Computed values

We ran DFT-r2SCAN on Ra2CePaO6 (C2/m) (remark: the magnetic order is undecided) and found that its maximum local magnetic moment is 0.93 μ_B, its saturation magnetization is 0.06 T and its min(E_non-FM) − E_FM is 0.0 meV per magnetic atom.

We ran DFT-r2SCAN on B7 Ca2 Si1 (Cmmm) and found that its average volume per atom is 12 A^3/atom.

When Be2 F2 O4 S1 (I-42d) is calculated with DFT-r2SCAN, the energy relative to the most stable decomposition products is 3 meV per atom.

When inverse spinel Mg2TiO4 (Imma) is calculated with DFT-r2SCAN, the r2SCAN-calculated ε_inf is 3.87.

When I1 O1 Tl3 (R-3m) is calculated with r²SCAN+rVV10, the D_calc is 8.67 g/cm3, the energy relative to the most stable decomposition products is 45 meV per atom and the atomisation energy per atom is 2.93 eV atom⁻¹.

We ran DFT-r2SCAN on Al2 P1 Rb1 S6 (I4cm) and found that its shear elastic modulus is 8 GPa and its elastic modulus (E) is 19 GPa.

When As4 H6 N2 S4 (C2) is calculated with r²SCAN+D4, the energy relative to the most stable decomposition products is 28 meV per atom.

We ran the Hubbard-I limit (on PBEsol, with multiplets scaled to measurement) on EuLuO2(OH)2 (P21/m) and found that its valency of the lanthanide ion within Hubbard-I is 3 and its E_CT (VB → 4f) is 3.5 eV.

We ran DFT-r2SCAN on the lead vanadium oxide PbVO3 (P4mm) and found that its D_calc is 7.44 g/cm3, its energy relative to the most stable decomposition products is 25 meV per atom and its atomisation energy per atom is 5.33 eV atom⁻¹.

We ran r²SCANh on orthorhombic Y2TiO5 and found that its calculated direct gap E_g^dir is 5.01 eV, its calculated electronic band gap E_g with SOC included is 4.86 eV, its D_calc is 4.76 g/cm3 and its energy relative to the most stable decomposition products is -21 meV per atom.

We ran DFT-PBE on the titanium tantalum carbide TiTaC2 (R-3m) and found that its net magnetization is 0.0 μB per atom.

We ran DFT-r2SCAN on intermetallic Ta2ZnAl3 (R-3m) and found that its formation energy per atom is -0.3 eV atom⁻¹.

We ran a learned potential, on a structure that the potential relaxed and DFT didn't on Rh4 Sb9 Te4 Y13 (R3) and found that its volume of the MLFF-optimized structure without DFT optimization is 26.97 A^3/atom, its MLIP formation energy (MLIP-relaxed structure, no DFT relaxation) is -1.302 eV atom⁻¹ and its ML-potential decomposition energy (negative if stable, structure relaxed by the potential and not by DFT) is 45 meV per atom.

We ran DFT-r2SCAN on Al3 Li1 P2 S2 (P-4m2) and found that its D_calc is 2.20 g/cm3, its energy relative to the most stable decomposition products is 22 meV per atom and its atomisation energy per atom is 4.22 eV atom⁻¹.

We ran r²SCAN+rVV10 on the strontium neodymium selenide SrNd2Se4 (I-42d) and found that its shear elastic modulus is 37 GPa and its elastic modulus (E) is 92 GPa.

When intermetallic DyPtSn (P-62m) is calculated with DFT-r2SCAN, the D_calc is 12.27 g/cm3 and the density of states at the Fermi energy is 0.286 per eV per atom.